Simulation summary

compound; symmetry; measured; functional; bulk modulus [GPa]
GdMnBi2; P4/nmm; -; DFT-r2SCAN; 59
Na2Ni2N; P4/mmm; -; DFT-r2SCAN; 93
Ba9Sc2Hf6O23F2; I-4m2; -; DFT-r2SCAN; 148
Fe2P-type Mn2P; P-62m; -; DFT-r2SCAN; 111
CoGeTeO6; Cm; -; r2SCAN+U; 202
Sc4C3; I-43d; bulk modulus 157 GPa; r2SCAN+rVV10; 122
AlSi4C4N; Pmn2_1; -; DFT-r2SCAN; 223
ScZrBi2; P-3m1; -; r2SCAN+rVV10; 76
W3Ni4Pd4; C2/m; -; DFT-r2SCAN; 250
Mg14Rh6IrCu21; P-1; -; DFT-r2SCAN; 119
BeGa2SnAs4; Pmn2_1; -; DFT-r2SCAN; 70
LiNi4Zn4GaGe2; Imma; -; r2SCAN+rVV10; 128
Mn2Fe3Sb4; C2/m; -; DFT-r2SCAN; 47
WONF; Pnma; -; r2SCAN+rVV10; 61
TiGe2; Cmcm; -; DFT (LDA); 127
Ag2SnF8; C2/m; -; DFT-r2SCAN; 46
ordered Ge0.5Si0.5; P-6m2; -; DFT-r2SCAN; 84
ZnGaSnAs3; Imm2; -; r2SCAN+rVV10; 67
KDySe2; R-3m; -; r2SCAN+rVV10; 43
BeAl2SiO6; Pmna; -; DFT-r2SCAN; 220
NiPt2SnSb2; P6_3/mmc; -; DFT-r2SCAN; 135
K2Hf2O5; C2/m; -; DFT-r2SCAN; 59
CuInSi4P4; P1; -; DFT-r2SCAN; 93
NaBC; P-6m2; -; DFT-r2SCAN; 143